Task: estimate the r2SCAN+D3(BJ)-ATM result for In5NP4 in R3m.
Answer: calculated band gap 0.0 eV

Q: What does r2SCAN+rVV10 give for a (0001)-oriented surface of ordered YGa1.5Al1.5 in R-3m, rhombohedral (9.3 Å thick)?
A: The calculated band gap is 0.0 eV.

Task: estimate the HSE06 hybrid DFT result for Cd4Mg2Se5Te in Cm, monoclinic.
Answer: calculated band gap 1.8 eV

Q: What does r2SCAN meta-GGA give for ordered W0.6Mo0.4 in R-3m, rhombohedral?
A: The calculated band gap is 0.0 eV.

Q: What does GW (G0W0@r2SCAN) give for Mg2AgInS4 in Fmm2?
A: The calculated band gap is 3.1 eV.

Task: estimate the r2SCAN+D3(BJ) result for the niobium tungsten molybdenum sulfide NbW2MoS8 in Pm, monoclinic.
Answer: calculated band gap 0.0 eV

Task: estimate the HSE06 hybrid DFT result for the (001) surface of Mg2YGa4 in C2/c (8.7 Å film).
Answer: calculated band gap 0.0 eV

Q: What does HSE06 hybrid DFT give for intermetallic MgPd2Ga in Fm-3m, cubic?
A: The calculated band gap is 0.0 eV.

Q: What does r2SCAN+rVV10 give for the calcium mercury iodide Ca2HgI4 in R-3m, rhombohedral?
A: The calculated band gap is 3.5 eV.

Experimentally, NbO4Y (C2/c) has an optical gap of 4.4 eV (at an unstated temperature, from Tauc plots of transmittance, on a single crystal).
Q: What does DFT (PBEsol) give for tetragonal NbO4Y?
A: The calculated band gap is 3.8 eV.

Task: estimate the SCAN result for a (010)-oriented surface of calcium oxide CaO2 in Pna21, orthorhombic (3.6 Å thick).
Answer: calculated band gap 3.5 eV

Task: estimate the r2SCAN meta-GGA result for the (110) surface of Ta5W4Pd in P4/mmm (9.1 Å film).
Answer: calculated band gap 0.0 eV